First-principles data

KFeO$_2$ in P2$_1$3 was studied in PBEsol, where its mean atomic volume equals 16.2 A^3/atom. Experimentally, KFeO2 (Pbca) has a volume of 15.55 Å³/atom (diffraction). Within r²SCAN, Sr$_5$In in Cmcm is found to have a bulk elastic modulus of 15 GPa. SbI in C2/m was studied in r²SCAN+rVV10, where its D$_{calc}$ equals 5.40 g/cm^3, its E$_{compound}$ − E$_{competing}$ phases equals 29 meV per atom and its cohesive energy per atom equals 2.34 eV per atom. Sm$_{12}$ScPd$_{11}$AgSn$_{11}$ in Amm2 was studied in r²SCAN, where its D$_{calc}$ equals 9.01 g/cm^3, its E$_{compound}$ − E$_{competing}$ phases equals 26 meV per atom and its density of states at the Fermi energy equals 0.39 per eV per atom. the (211) Er$_4$Ir$_7$Ge$_6$ surface in Im-3m was studied in r²SCAN, where its workfunction equals 4.00 eV. Within HSE06, ScTaO$_4$ in Cmmm is found to have a calculated E$_{gap}$ of 4.20 eV. Within r²SCAN, the (001) ScTi$_3$C$_3$N surface in P4/nmm is found to have an E$_{surf}$ of 1.22 J/m². Within r²SCAN, CuZnSc$_2$GaO$_6$ in P2/m is found to have a D$_{calc}$ of 4.90 g/cm^3, an E$_{compound}$ − E$_{competing}$ phases of 23 meV per atom and a cohesive energy per atom of 5.62 eV per atom. Within r²SCAN, Hf$_4$TaN$_4$ in I4/m is found to have a ΔE$_f$ of -1.63 eV per atom. LiBiS$_2$ in Fd-3m was studied in r²SCAN+rVV10, where its ΔE$_f$ equals -0.87 eV per atom. ThNi$_3$ in P6$_3$/mmc was studied in r²SCAN, where its ΔE$_f$ equals -0.31 eV per atom. Within r²SCAN+rVV10, KZnAs in P4/nmm is found to have a bulk elastic modulus of 34 GPa. Ag5Ga6O12 in I-4 was studied in r²SCAN (remark: the magnetic order is undecided), where its magnetization M equals 0.04 μB/atom. Within r²SCAN+U, KNi2TiO3(AsO4) in R-3 is found to have a ΔE$_f$ of -2.01 eV per atom. Within r²SCAN, the (20-21) surface of Ti2GeC MAX phase in P63/mmc is found to have an E$_{surf}$ of 1.99 J/m². Within r²SCAN, the (100) NbNi$_4$IrCuTe$_2$ surface in C2/m (spin-paired calculation) is found to have an E$_{surf}$ of 0.24 J/m².